Experiment gives FePd3 (Pm-3m) a C44 of 90 GPa (L12 ordered (Cu3Au type), 80 K) and an ordered moment of 2.73 μB (AuCu3 type, for Fe, literature value, atomic order possibly incomplete). When L12 FePd3 [Pm-3m] is calculated with PBE, the c12 is 141.0 GPa, the c44 is 91.39 GPa, the maximum local spin moment is 3.293 Bohr magnetons, the polycrystalline Poisson's ratio ν (Hill average) is 0.326, the isotropic aggregate VP is 4.927 km/s and the transverse elastic wave velocity in the polycrystal is 2.505 km/s.

When Ni (Fm-3m) is measured, the C12 is 155 GPa (single crystal, mean of published measurements), the C44 is 125 GPa (fcc), the ordered moment is 0.6 μB (for Ni, reduced to saturation at 0 K), the Poisson's ratio is 0.312 (polycrystal, 293 K, soft), the longitudinal speed of sound is 5608 m/s (293 K, unmagnetized, soft) and the transverse speed of sound is 3 km/s (approximate). When face-centered cubic nickel is calculated with PBEsol, the c12 is 188.0 GPa, the c44 is 154.5 GPa, the maximum local spin moment is 0.659 Bohr magnetons, the polycrystalline Poisson's ratio ν (Hill average) is 0.294, the isotropic aggregate VP is 6.375 km/s and the transverse elastic wave velocity in the polycrystal is 3.443 km/s.

Experimentally, Co (Fm-3m) has a C12 of 160 GPa (298 K), a C44 of 92 GPa (298 K) and a Poisson's ratio of 0.337 (β (fcc), 298 K). Experimentally, Co (P63/mmc) has a longitudinal speed of sound of 5.73 km/s (298 K) and a transverse speed of sound of 3000 m/s, or 3 km/s. Experimentally, Co (cubic close-packed (fcc), nanocrystalline, Fm-3m) has an ordered moment of 1.8 μB (film, 21.6 nm, for Co, 300 K, SQUID magnetometry). When face-centered cubic cobalt is calculated with LDA, the c12 is 210.0 GPa, the c44 is 170.7 GPa, the maximum local spin moment is 1.595 Bohr magnetons, the polycrystalline Poisson's ratio ν (Hill average) is 0.296, the isotropic aggregate VP is 6.618 km/s and the transverse elastic wave velocity in the polycrystal is 3.560 km/s.

Measurements on YFeO3 (Pnma) find a longitudinal speed of sound of 6.9 km/s (single crystal) and a transverse speed of sound of 4000 m/s. When yttrium orthoferrite (YFeO3) [Pm-3m] is calculated with PBE, the c12 is 109.2 GPa, the c44 is 61.43 GPa, the polycrystalline Poisson's ratio ν (Hill average) is 0.316, the isotropic aggregate VP is 6.527 km/s, the transverse elastic wave velocity in the polycrystal is 3.386 km/s and the Debye temperature ΘD from the average sound velocity is 511.0 K.

When Co2MnGa (Fm-3m) is measured, the ordered moment is 3 μB (L21, for Mn). We ran PBE on full-Heusler Co2MnGa and found that its c12 is 164.6 GPa, its c44 is 143.2 GPa, its maximum local spin moment is 2.727 Bohr magnetons, its polycrystalline Poisson's ratio ν (Hill average) is 0.303, its isotropic aggregate VP is 5.974 km/s and its transverse elastic wave velocity in the polycrystal is 3.177 km/s.

We ran PBEsol on MoCo3 [Pm-3m] and found that its c12 is 209.4 GPa, its c44 is 190.6 GPa, its maximum local spin moment is 0.205 Bohr magnetons, its polycrystalline Poisson's ratio ν (Hill average) is 0.269, its isotropic aggregate VP is 6.982 km/s and its transverse elastic wave velocity in the polycrystal is 3.924 km/s.

When PdMn (CuAuI type, P4/mmm) is measured, the ordered moment is 4.4 μB (for Mn, 298 K, neutron diffraction). We ran PBE on L10 PdMn (remark: not the ground state) and found that its c12 is 83.88 GPa, its c13 is 124.5 GPa, its c33 is 163.7 GPa, its c44 is 82.43 GPa, its maximum local spin moment is 3.945 Bohr magnetons and its polycrystalline Poisson's ratio ν (Hill average) is 0.332.

Measurements on Fe (Fm-3m) find a C12 of 122 GPa (fcc, 1428 K), a C44 of 77 GPa (γ (fcc), single crystal, 1428 K, adiabatic, approximate) and an ordered moment of 0.7 μB (γ (fcc), for Fe, approximate, metastable γ-Fe at low temperature). Measurements on Fe (Im-3m) find a Poisson's ratio of 0.29 (polycrystal, 295 K), a longitudinal speed of sound of 5.85 km/s (293 K, isotropic solid) and a transverse speed of sound of 3240 m/s (298 K, Armco iron). We ran PBE on fcc Fe [Fm-3m] (remark: not the ground state) and found that its c12 is 147.7 GPa, its c44 is 181.3 GPa, its maximum local spin moment is 1.043 Bohr magnetons, its polycrystalline Poisson's ratio ν (Hill average) is 0.229, its isotropic aggregate VP is 6.702 km/s and its transverse elastic wave velocity in the polycrystal is 3.973 km/s.

When VNiSi [F-43m] is calculated with PBE, the c12 is 129.9 GPa, the c44 is 86.01 GPa and the maximum local spin moment is 0.807 Bohr magnetons.

In experiments on CrN (Fm-3m), the ordered moment is 2.4 μB (for Cr, in the orthorhombic phase below the Néel point, by neutron diffraction). In experiments on CrN (Fm-3m), the Poisson's ratio is 0.22 (film). When rock-salt chromium nitride [Fm-3m] is calculated with PBEsol (remark: not the ground state), the c12 is 85.87 GPa, the c44 is 66.25 GPa, the maximum local spin moment is 1.584 Bohr magnetons, the polycrystalline Poisson's ratio ν (Hill average) is 0.290, the isotropic aggregate VP is 7.104 km/s and the transverse elastic wave velocity in the polycrystal is 3.865 km/s.

Experiment gives CoTi (Pm-3m) a C12 of 129 GPa (rectangular parallelepiped resonance) and a C44 of 68 GPa (rectangular parallelepiped resonance). We ran r2SCAN on B2 CoTi and found that its c12 is 102.4 GPa, its c44 is 89.23 GPa, its maximum local spin moment is 1.378 Bohr magnetons, its polycrystalline Poisson's ratio ν (Hill average) is 0.267, its isotropic aggregate VP is 6.467 km/s and its transverse elastic wave velocity in the polycrystal is 3.644 km/s.

We ran WC on MnFe [Pm-3m] and found that its c12 is 220.7 GPa, its c44 is 174.0 GPa, its maximum local spin moment is 1.668 Bohr magnetons, its polycrystalline Poisson's ratio ν (Hill average) is 0.313, its isotropic aggregate VP is 6.885 km/s and its transverse elastic wave velocity in the polycrystal is 3.590 km/s.

When cubic hafnium oxide is calculated with PBE (remark: doubtful), the c12 is 96.22 GPa.

When Heusler MnNi2Sn is calculated with r2SCAN, the c12 is 142.2 GPa, the c44 is 94.17 GPa, the maximum local spin moment is 3.848 Bohr magnetons and the polycrystalline Poisson's ratio ν (Hill average) is 0.361.

Experimentally, AuMn (body-centred tetragonal, c/a < 1, P4/mmm) has an ordered moment of 4.2 μB (for Mn). When B2 AuMn [Pm-3m] is calculated with rVV10 (remark: not the ground state), the c12 is 103.7 GPa, the c44 is 60.27 GPa, the maximum local spin moment is 3.885 Bohr magnetons, the polycrystalline Poisson's ratio ν (Hill average) is 0.370, the isotropic aggregate VP is 3.521 km/s and the transverse elastic wave velocity in the polycrystal is 1.600 km/s.

We ran LDA on RuFe [Pm-3m] and found that its c12 is 257.4 GPa, its c44 is 181.6 GPa, its maximum local spin moment is 2.159 Bohr magnetons, its polycrystalline Poisson's ratio ν (Hill average) is 0.351, its isotropic aggregate VP is 6.088 km/s and its transverse elastic wave velocity in the polycrystal is 2.916 km/s.